First-principles data

- Ag1 Au1 Y2 [Fm-3m]: DFT (PBEsol) average volume per atom 22.6 Å^3/atom
- IrF3 [R-3c]: vdW-DF-C09 average volume per atom 11.8 Å^3/atom [measured: volume = 12.13 Å³/atom (diffraction)]
- As2 Ba3 In2 P2 [C2]: MACE-MPA-0+D3(BJ) (machine-learned potential) average volume per atom 30.5 Å^3/atom
- Na2 Se1 [Fdd2]: hybrid DFT (HSE06) average volume per atom 25.3 Å^3/atom [measured: Na2 Se1 (Fm-3m): volume = 26.31 Å³/atom (diffraction)]
- Ga1 Ir1 Mg1 Ti1 [F-43m], [111] axis strained uniaxially by -1%: SevenNet-l3i5 (machine-learned potential) average volume per atom 14.9 Å^3/atom
- ordered SnSe1.25Te0.75 [P3m1]: r2SCAN+rVV10 average volume per atom 27.1 Å^3/atom
- Al2 Ga1 In1 N4 [R-3m], +2% equibiaxial strain in (0001): PET-OMat-S (machine-learned potential) average volume per atom 10.2 Å^3/atom
- ordered Si0.5Ge0.5 [R-3m], +2% equibiaxial strain in (11-20): WC average volume per atom 22.4 Å^3/atom
- Ag1 I6 La1 Rb2 [P-3m1]: r2SCAN+D4 average volume per atom 44.0 Å^3/atom
- ordered GaTe0.75Se0.25 [Pm]: rVV10 average volume per atom 30.2 Å^3/atom
- In1 Ir1 Mg1 Zr1 [F-43m]: DFT (r2SCAN) average volume per atom 17.9 Å^3/atom
- Al1 As2 B1 [Pmm2]: DFT (LDA) average volume per atom 17.5 Å^3/atom
- Au1 Ca1 Cs1 Te2 [Cmme]: SevenNet-0 (machine-learned potential) average volume per atom 42.2 Å^3/atom
- Ba1 Ca2 Pb3 S6 [C2/m]: WC average volume per atom 26.1 Å^3/atom
- Hf3 Pd2 Sb6 Ta1 [Fmm2]: DFT (r2SCAN) average volume per atom 21.7 Å^3/atom
- Pt1 Te4 V1 [P-3m1]: r2SCAN+rVV10 average volume per atom 25.7 Å^3/atom
- Ti3PbB [Pm-3m]: hybrid DFT (HSE06) average volume per atom 16.0 Å^3/atom
- Ag1 As2 In3 Se2 [P-4m2]: MS0 average volume per atom 28.4 Å^3/atom
- Sr2Pd [I4/mmm]: hybrid DFT (HSE06) average volume per atom 35.6 Å^3/atom
- Co3SiAl2 [P4/mmm]: HSE12 (remark: doubtful) average volume per atom 11.1 Å^3/atom
- Co4 Mg1 Sc1 [F-43m]: PET-OMat-S (machine-learned potential) average volume per atom 13.5 Å^3/atom
- Se1 Ti1 [P63/mmc], [0001] axis strained uniaxially by +0.5%: rMS-RPBEl average volume per atom 17.2 Å^3/atom [measured: unstrained Se1 Ti1 (P63/mmc): volume = 17.06 Å³/atom (diffraction)]
- C1 Nb1 V1 [I-42d]: DFT (PBEsol) average volume per atom 12.5 Å^3/atom
- Pb1 Se2 Zn1 [Cm]: PET-OMAD-S (machine-learned potential) average volume per atom 28.1 Å^3/atom
- S3 Se1 Te1 Zn5 [R3m], +3% equibiaxial strain in (10-10): BEEF-vdW average volume per atom 23.9 Å^3/atom
- Nb3Ru [Fm-3m], at 15 GPa: SCAN average volume per atom 15.5 Å^3/atom
- Ba1 Ca2 O6 Se1 [R-3]: DFT (PBEsol) average volume per atom 14.1 Å^3/atom
- Br4ICl3 [Imm2]: DFT (LDA) average volume per atom 27.4 Å^3/atom
- Mg2 Se5 Te1 Zn4 [P3]: DFT (PBEsol) average volume per atom 24.5 Å^3/atom
- S3 Ti1 [Cmcm]: GFN1-xTB (tight binding) (remark: doubtful: it relaxed to a cell whose proportions differ from the given one's by over 8%) average volume per atom 16.2 Å^3/atom [measured: S3 Ti1 (P21/m): volume = 18.12 Å³/atom (293 K, diffraction)]
- delafossite PdCoO2 [R-3m], at 2.5 GPa: DFT (PBEsol) average volume per atom 10.0 Å^3/atom
- Cu2GaBTe4 [I-4], -0.5% uniaxial strain along [100]: DFT (PBEsol) average volume per atom 23.8 Å^3/atom